DFT results

ThAu4Pb in F-43m / DFT-r2SCAN / atomic volume 22 Å³ per atom
AlN: AlN with 1 B, 1 Sc and 1 H added, and 2 Al removed, in charge state −1, structure 7a395b / DFT-r2SCAN / E − E_start -1.95 eV
Rh₆InGe₄ in P-6m2, hexagonal / DFT-PBE / magnetic moment per atom 0.0 μ_B/atom
BaRh2 in Imma / DFT-r2SCAN / atomic volume 22 Å³ per atom
H–Si–O–Si(O)–PH2 dimers at −1% strain / DFT-PBE / E_strain + E_steric 0.96 eV per dimer
GaAs with 50% GaSb, doped with 10^18.17 cm⁻³ Zn, grown at 600 °C with anion share 0.6 and 10^−1 bar of hydrogen, annealed at 400 °C / VASP (PBEsol with hybrid band edges) / common logarithm of the number of holes per cubic centimeter 18.17 / acceptor level EA 0.0165 eV / log₁₀(compensating charge density/cm⁻³) 13.85 / supersaturation expressed as a chemical potential difference -0.680 eV
Th4CuAl7 in P-6m2 / DFT-r2SCAN / calculated density 7.07 g/cc / energy relative to competing phases 14 meV/atom / energy of cohesion 4.86 eV atom⁻¹ / D(EF) 0.50 per eV per atom
La₂Rh₃Bi in R-3m, rhombohedral / r²SCAN+rVV10 / calculated density 10.60 g/cc / energy relative to competing phases 127 meV/atom / energy of cohesion 5.42 eV atom⁻¹ / D(EF) 0.70 per eV per atom
CaYSi₂ in Pmmn, orthorhombic / DFT-r2SCAN / formation energy per atom -0.8 eV atom⁻¹
PbZnF₆ in R-3, rhombohedral, (01-12) face / r²SCAN+rVV10 / semilocal ionization energy 10.43 eV / EA (semi-local DFT) 8.05 eV
CuInSe₂:Mg ([Mg] = 10^18 cm⁻³, growth temperature 950 °C, anion share 1, Cu share 1) / HSE (33% exact exchange) defect energies with mass action / log₁₀(compensating charge density/cm⁻³) 18.18 / log₁₀ solid solubility (cm⁻³) 20.90 / supersaturation expressed as a chemical potential difference -0.737 eV
NaCu4S4 in P-3m1 / DFT-PBE / magnetic moment per atom 0.0 μ_B/atom
LuPtSn in F-43m / r²SCAN+rVV10 / calculated density 11.84 g/cc / energy relative to competing phases 36 meV/atom / energy of cohesion 5.84 eV atom⁻¹ / D(EF) 0.82 per eV per atom
SmPdAu₂ in Pmmn, orthorhombic / DFT-r2SCAN / atomic volume 19 Å³ per atom
Li₃TaTe₄ in P-43m, cubic, start: r²SCAN / G0W0@r²SCAN / minimum direct G0W0 band gap (r2SCAN starting point) 3.53 eV / energy of the minimum direct gap above Eg in r²SCAN-based G₀W₀ 0.30 eV
florenskyite (TiFeP) / DFT-r2SCAN / formation energy per atom -1.0 eV atom⁻¹
Ba₂Ir in Fm-3m, cubic, (331) face / DFT-PBE / surface energy σ 0.4 J m-2
LaCo₂Ge₂ in I4/mmm, tetragonal / DFT-r2SCAN / magnetic moment per atom 0.0 μ_B/atom
bismuth iodide in Cmcm, orthorhombic / optB86b-vdW / atomic volume 39 Å³ per atom [expt.: BiI3 (R-3): volume 42.23 Å³/atom (diffraction)]
Si: silicon with 3 O and 1 Si added, structure 1c6585 / our DFT code (PBEsol) / E − E_start -0.10 eV
Ca₂SmNi₂ in C2/m, monoclinic, (001) face / RPBE (remark: on (001), nearest to Ni) / RPBE energy barrier for N₂ dissociation from the molecularly adsorbed state 0.35 eV / RPBE dissociative adsorption energy of N₂ (adjacent fragments) -1.52 eV
NaNi3O6 in Cm / r²SCAN+U / atomic volume 12 Å³ per atom
PbFCl-type calcium chloride fluoride / r²SCAN+rVV10 / calculated density 3.11 g/cc / energy relative to competing phases -44 meV/atom / energy of cohesion 5.07 eV atom⁻¹
SrPd₃O₄ in Pm-3n, cubic, (221) face / r²SCAN+rVV10 / surface energy σ 1.8 J m-2